{"compound": "Co2Pd3Pt4", "space_group": "C2/m", "system": "lattice fixed to that of Co2Pd3Ni4", "method": "DFT (PBEsol)", "N(E) within ~0.2 eV of EF [states/eV per atom]": 1.021, "spin polarisation of the electronic states near the Fermi level [%]": -25.58, "maximum site-projected spin moment [μ_B]": 1.769}
{"compound": "C4H5N3O5", "space_group": "P-1", "system": "pressure: 3 GPa", "method": "HSE06+D3(BJ)", "calculated minimum direct energy gap [eV]": 3.542}
{"compound": "NbO6Ta3", "space_group": "P-1", "system": "uniaxial strain ∥ [100]: +2.4%, transverse dimensions constant", "method": "SOGGA", "calculated band-gap energy [eV]": 0.48}
{"compound": "Cr2Ir3Pt3", "space_group": "Fmmm", "method": "PBEsol+DMFT", "calculated band-gap energy [eV]": 0.00}
{"compound": "Al2As3Ga2P", "space_group": "P3m1", "system": "uniaxial strain ∥ [0001]: +2%, transverse dimensions constant", "method": "DFT (PBEsol)", "me* [m0]": 0.07}
{"compound": "CoPtIr2Ge2Si6", "space_group": "Pm", "method": "HISS+SOC", "calculated band-gap energy [eV]": 0.00}
{"compound": "AgF6Na2Tl", "space_group": "R3", "method": "r2SCAN meta-GGA", "calculated band-gap energy [eV]": 1.18}
{"compound": "Cd3Pt", "space_group": "I4/mmm", "method": "DFT (PBEsol)", "elastic modulus C13 [GPa]": 96.62, "elastic modulus C33 [GPa]": 153.5, "elastic modulus C44 [GPa]": 47.31, "VRH Poisson's ratio": 0.367}
{"compound": "AlCo2Zr", "space_group": "Fm-3m", "method": "PET-OMat-S (machine-learned potential)", "enthalpy of formation [eV per atom]": -0.54}
{"compound": "CGe2Sn3", "space_group": "P-4m2", "system": "+1.5% [001] uniaxial strain", "method": "PET-OMAD-S (machine-learned potential)", "E_strained − E_unstrained [meV per atom]": 1.049, "uniaxial stress σ (positive in tension) [GPa]": 0.955}
{"compound": "Cu2HgSe2SiTe2", "space_group": "C2", "method": "PBEsol+D3", "remark": "doubtful: it includes the strain energy of another functional's geometry", "energy relative to the Fmm2 ordering [meV per atom]": 19.24}
{"compound": "IrNi2Si4V2", "space_group": "P3m1", "system": "+1% [0001] uniaxial strain", "method": "r2SCAN meta-GGA", "calculated band-gap energy [eV]": 0.00}
{"compound": "CdTe2Zn", "space_group": "P-4m2", "system": "+1% [110] uniaxial strain", "method": "HSE06 hybrid DFT", "atomic volume [Å3/atom]": 32.1}
{"compound": "IrO6RhSr", "space_group": "P-31m", "method": "DFT (PBEsol)", "remark": "doubtful", "enthalpy of formation [eV per atom]": -1.29}
{"compound": "Ca4SeSr2Te5", "space_group": "C2/m", "system": "-2% [010] uniaxial strain", "method": "HSE06 hybrid DFT", "remark": "doubtful", "me* [m0]": 0.34}
{"compound": "CoPd5", "space_group": "R32", "system": "pressure: 12 GPa", "method": "DFT (PBEsol)", "atomic volume [Å3/atom]": 13.4}
{"compound": "Bi3Se4", "space_group": "R-3m", "system": "pressure: 2 GPa", "expt.": "Bi3Se4 (R-3m) at ambient pressure: volume 29.67 Å³/atom (diffraction)", "method": "GFN1-xTB (tight binding)", "remark": "doubtful: it relaxed to a cell whose proportions differ from the given one's by over 8%", "atomic volume [Å3/atom]": 25.0}
{"compound": "FePt2Zn", "space_group": "P4/mmm", "method": "SOGGA", "N(E) within ~0.2 eV of EF [states/eV per atom]": 0.469, "mean magnitude of the group velocity on the Fermi surface [10⁵ m/s]": 5.674, "spin polarisation of the electronic states near the Fermi level [%]": -37.28, "maximum site-projected spin moment [μ_B]": 2.958, "M_orb for the most magnetic atomic species [μ_B]": 0.065}
{"compound": "BaO6SbV", "space_group": "P312", "method": "r2SCAN meta-GGA", "mh* (harmonic average over directions) [m0]": 1.997, "median photon energy of the optical transitions [eV]": 6.215}
{"compound": "CdHg2Te4Zn", "space_group": "P-4m2", "method": "MGGAC", "mh* (harmonic average over directions) [m0]": 0.226}
{"compound": "PdSn4", "space_group": "Ccce", "system": "+2% [100] uniaxial strain", "expt.": "PdSn4 (Ccce): a = 6.441 Å (298 K, Bond X-ray diffractometry, on the paper's own axes)", "method": "r2SCAN meta-GGA", "a [Å]": 6.613, "unit-cell parameter b [Å]": 11.61, "cell parameter along the c axis [Å]": 6.346, "crystallographic density Dx [g/cm^3]": 7.922, "mean nearest-neighbour distance [Å]": 2.815, "shortest center-to-vertex distance in the Pd coordination polyhedron [Å]": 2.815}
{"compound": "Li2HgSiS2Se2", "space_group": "Fmm2", "method": "DFT (PBEsol)", "enthalpy of formation [eV per atom]": -0.79}
{"compound": "CoNi5", "space_group": "P-62m", "system": "(0001) plane strained biaxially by +2%", "method": "TM", "N(E) within ~0.2 eV of EF [states/eV per atom]": 1.528, "spin polarisation of the electronic states near the Fermi level [%]": -79.47, "maximum site-projected spin moment [μ_B]": 1.880}
{"compound": "Fe3Au8", "space_group": "C2/m", "system": "spins ferromagnetic", "method": "HSE06 hybrid DFT", "N(E) within ~0.4 eV of EF [states/eV per atom]": 0.263, "spin polarisation of the electronic states near the Fermi level [%]": -15.93, "maximum site-projected spin moment [μ_B]": 3.619}
{"compound": "K2SrCd2Te4", "space_group": "C2/m", "system": "-0.8% biaxial strain in the (010) plane", "method": "HSE06 hybrid DFT", "calculated band-gap energy [eV]": 2.05}
{"compound": "Cu4Pd2Ti", "space_group": "C2/m", "method": "BEEF-vdW", "enthalpy of formation [eV per atom]": -0.24}
{"compound": "Kr", "space_group": "Fm-3m", "expt.": "Kr (solid): band gap 11.6 eV (direct)", "method": "HISS", "calculated band-gap energy [eV]": 9.28}
{"compound": "TiRuNi3Al3", "space_group": "Amm2", "method": "r2SCAN meta-GGA", "enthalpy of formation [eV per atom]": -0.68}
{"compound": "tetragonal IrTi", "expt.": "IrTi (phase not stated): band gap 0 eV (a metal, no gap)", "method": "HSE12s+SOC", "calculated band-gap energy [eV]": 0.00}
{"compound": "CsNa2SbSe4", "space_group": "I-42m", "method": "RS-DDH", "calculated minimum direct energy gap [eV]": 3.007}
{"compound": "CO2", "space_group": "Pa-3", "system": "pressure: 3 GPa", "expt.": "CO2 (solid, Pa-3) at ambient pressure: refractive index 1.41 (at 589 nm)", "method": "G0W0+BSE", "exciton binding energy (lowest direct state) [eV]": 4.232, "index of refraction n at a wavelength of 589 nm accounting for electron-hole attraction": 1.501}
{"compound": "Cl5HSi2", "space_group": "P2_1/c", "system": "+1.2% [001] uniaxial strain", "method": "SevenNet-0+D3(BJ) (machine-learned potential)", "atomic volume [Å3/atom]": 26.6}